HISS run on Ag-Al compound Ag7Al (space group Fm-3m, cubic) finished: near-Fermi-level density of states (DOS, window half-width ≈ 0.2 eV) = 0.135 states/eV per atom
r2SCAN run on Pt2Ga (space group P63/mmc), on the lattice of Pt2Al finished: near-Fermi-level density of states (DOS, window half-width ≈ 0.2 eV) = 0.276 states/eV per atom
PBEsol run on Ta-Rh-Pt-Zn compound TaRhPtZn (space group I-4m2, tetragonal) finished: near-Fermi-level density of states (DOS, window half-width ≈ 0.2 eV) = 0.345 states/eV per atom, average vF = 3.334 10⁵ m/s
r2SCAN run on chromium nickel boride Cr2NiB2 (space group Immm, orthorhombic) finished: near-Fermi-level density of states (DOS, window half-width ≈ 0.2 eV) = 0.527 states/eV per atom
WC run on calcium nickel silicide CaNi3Si2 (space group P6/mmm, hexagonal), under biaxial strain of -1% in the (10-10) plane finished: near-Fermi-level density of states (DOS, window half-width ≈ 0.2 eV) = 0.622 states/eV per atom
LDA (VWN) run on manganese nickel sulfide MnNiS2 (space group P-4m2, tetragonal) finished: near-Fermi-level density of states (DOS, window half-width ≈ 0.2 eV) = 0.577 states/eV per atom, average vF = 2.926 10⁵ m/s
WC run on Ag4NiIn3 (space group P2/m), +3% biaxial strain in the (100) plane finished: near-Fermi-level density of states (DOS, window half-width ≈ 0.2 eV) = 0.369 states/eV per atom
r²SCAN+SOC run on hafnium tin arsenide Hf6Sn2As (space group P-62m, hexagonal) finished: near-Fermi-level density of states (DOS, window half-width ≈ 0.2 eV) = 0.382 states/eV per atom
PBEsol run on Au3NiIn2 (space group P3m1) finished: near-Fermi-level density of states (DOS, window half-width ≈ 0.2 eV) = 0.420 states/eV per atom
r2SCAN run on fcc Co, uniaxially strained by -1% along [001] finished: near-Fermi-level density of states (DOS, window half-width ≈ 0.2 eV) = 0.687 states/eV per atom, average vF = 5.364 10⁵ m/s, spin polarization P close to the Fermi level = -65.70 %, largest local magnetic moment (spin contribution) = 1.987 μB [measured: Co (cubic close-packed (fcc), nanocrystalline, Fm-3m): ordered moment = 1.8 μB (film, 21.6 nm, for Co, 300 K, SQUID magnetometry)]
WC run on hafnium zirconium silicide HfZrSi2 (space group P4/mmm, tetragonal), uniaxially strained by +1% along [100] finished: near-Fermi-level density of states (DOS, window half-width ≈ 0.2 eV) = 0.253 states/eV per atom, average vF = 3.806 10⁵ m/s
HSE06 run on Hf-Pd-Ni compound Hf3PdNi2 (space group P4/mmm, tetragonal) finished: near-Fermi-level density of states (DOS, window half-width ≈ 0.2 eV) = 0.654 states/eV per atom, Voigt–Reuss–Hill shear modulus = 50.42 GPa, Young's modulus E in the Hill approximation = 136.6 GPa, C11 = 242.8 GPa, C12 = 96.06 GPa, C13 = 121.3 GPa
MS1 run on Ba-Pt-Sn-Bi compound Ba2Pt4Sn3Bi (space group P-4m2, tetragonal) finished: near-Fermi-level density of states (DOS, window half-width ≈ 0.2 eV) = 0.475 states/eV per atom
HSE06 run on rhodium germanide Rh8Ge (space group I4/mmm, tetragonal), under biaxial strain of +3% in the (110) plane finished: near-Fermi-level density of states (DOS, window half-width ≈ 0.2 eV) = 0.935 states/eV per atom
SOGGA11 run on Ba-Ag-Au-Bi compound Ba4AgAu2Bi (space group R-3m, rhombohedral), using the Ca4AgAu2Bi cell parameters finished: near-Fermi-level density of states (DOS, window half-width ≈ 0.2 eV) = 0.476 states/eV per atom
v2-sregTM run on NaCl-type GaTe, P = 4 GPa finished: near-Fermi-level density of states (DOS, window half-width ≈ 0.2 eV) = 0.378 states/eV per atom, average vF = 11.81 10⁵ m/s
vdW-DF run on Ti2Zr2O (space group P4/mmm) finished: near-Fermi-level density of states (DOS, window half-width ≈ 0.2 eV) = 1.124 states/eV per atom
PBEsol+SOC run on V-Co compound VCo2 (space group Fd-3m, cubic) finished: near-Fermi-level density of states (DOS, window half-width ≈ 0.2 eV) = 1.937 states/eV per atom
r2SCAN run on La-Zn-Ga compound LaZnGa (space group Imma, orthorhombic) finished: near-Fermi-level density of states (DOS, window half-width ≈ 0.2 eV) = 0.465 states/eV per atom, energy per atom referenced to the Imm2 structure = 77.64 meV/atom
BEEF-vdW run on Co-Zn-Pd compound CoZn6Pd (space group P4/mmm, tetragonal), P = 15 GPa finished: near-Fermi-level density of states (DOS, window half-width ≈ 0.2 eV) = 0.475 states/eV per atom
r2SCAN run on yttrium ruthenium zinc carbide Y2RuZnC (space group P4/mmm, tetragonal), under biaxial strain of -1% in the (100) plane finished: near-Fermi-level density of states (DOS, window half-width ≈ 0.2 eV) = 0.269 states/eV per atom, E(ε) − E(0) = 4.206 meV/atom, average of the two in-plane principal stresses (tension taken as positive) = -3.638 GPa
LAK run on Ru-Ni compound Ru3Ni (space group Pmm2, orthorhombic) finished: near-Fermi-level density of states (DOS, window half-width ≈ 0.2 eV) = 1.041 states/eV per atom, average vF = 3.462 10⁵ m/s
PBEsol run on silver indium telluride AgInTe2 (space group P3m1, trigonal), under biaxial strain of +1.6% in the (0001) plane finished: near-Fermi-level density of states (DOS, window half-width ≈ 0.2 eV) = 0.171 states/eV per atom, average vF = 2.892 10⁵ m/s, E(ε) − E(0) = 4.172 meV/atom, average of the two in-plane principal stresses (tension taken as positive) = 1.234 GPa
vdW-DF-cx run on cobalt ruthenium nickel silicide CoRuNiSi6 (space group P3m1, trigonal) finished: near-Fermi-level density of states (DOS, window half-width ≈ 0.2 eV) = 0.354 states/eV per atom
r2SCAN run on aluminum bismuth telluride Al3BiTe2 (space group I4/mmm, tetragonal) finished: near-Fermi-level density of states (DOS, window half-width ≈ 0.2 eV) = 0.295 states/eV per atom
r2SCAN run on C3Si7 (space group Cm) finished: near-Fermi-level density of states (DOS, window half-width ≈ 0.2 eV) = 0.096 states/eV per atom
OFR2 run on Mo3Cr2 (space group P4/mmm), +2.4% uniaxial strain along [001], other dimensions held finished: near-Fermi-level density of states (DOS, window half-width ≈ 0.2 eV) = 0.633 states/eV per atom, E(ε) − E(0) = 11.06 meV/atom, uniaxial stress σ (positive in tension) = 10.78 GPa
PBEsol run on Fe-Cu-Ni compound FeCu3Ni3 (space group I4mm, tetragonal) finished: near-Fermi-level density of states (DOS, window half-width ≈ 0.2 eV) = 1.087 states/eV per atom, spin polarization P close to the Fermi level = -39.65 %, largest local magnetic moment (spin contribution) = 2.477 μB
r²SCAN-L run on tantalum selenide TaSe2 (space group Fmm2, orthorhombic), under biaxial strain of +2% in the (010) plane, other dimensions fixed finished: near-Fermi-level density of states (DOS, window half-width ≈ 0.2 eV) = 0.858 states/eV per atom, average vF = 2.413 10⁵ m/s
rSCAN run on TiNi3SiGe (space group P-6m2, hexagonal) finished: near-Fermi-level density of states (DOS, window half-width ≈ 0.2 eV) = 0.669 states/eV per atom
r2SCAN run on Cu5Ni3 (space group Cmmm) finished: near-Fermi-level density of states (DOS, window half-width ≈ 0.2 eV) = 0.818 states/eV per atom
OFR2 run on Mg-Hf-Pt-Zn compound MgHf2Pt4Zn (space group R-3m, rhombohedral), uniaxially strained by +2.4% along [0001] finished: near-Fermi-level density of states (DOS, window half-width ≈ 0.2 eV) = 0.491 states/eV per atom